Calculated properties

4H-Ag (P63/mmc), (0001) surface, 11.8 Å film
functional: PBE+rVV10L
calculated energy band gap: 0.00 eV
measured: bulk Ag (phase not stated): band gap = 0 eV (a metal, no gap)

Nb2AlC MAX phase (P63/mmc), neutral C_i, biaxially strained by -0.75% in the (0001) plane (ordered-cell indices), supercell of 32 atoms, chemical potentials of the pure elements
functional: PBE
energy of formation: 1.07 eV

Au1 Ge1 Y1 (P63mc), (11-20) slab, 8.8 Å thick layer
functional: PBEsol
remark: doubtful
N(E) within ~0.2 eV of EF: 0.321 states/eV per atom

tetragonal SrTiO3 (I4/mcm)
functional: WC
average volume per atom: 11.8 Å³ per atom
measured: volume = 11.84 Å³/atom (diffraction)

Au3 Bi2 Cu1 In2 Sn1 (P3m1)
functional: PBE+D3(BJ)
remark: doubtful: the cell and its end members may not have kept one structure
mixing enthalpy with respect to P3m1 Au3Bi3In2Sn and P3m1 Au3Cu3In2Sn: 24.21 meV atom⁻¹

In3 Lu1 (Pm-3m), (111) slab, 10.4 Å thick layer
functional: BLYP
remark: doubtful: it includes the strain energy of another functional's geometry
surface energy σ: 0.23 J m⁻²

Al2 C2 Ti3 V1 (P3m1), Hf_Ti (site 3 of 3), substitution level 1/12
functional: r2SCAN
N(E) within ~0.4 eV of EF: 0.415 states/eV per atom

C3 Ge1 Si3 Sn1 (P3m1)
functional: r2SCAN
N(E) within ~0.4 eV of EF: 0.103 states/eV per atom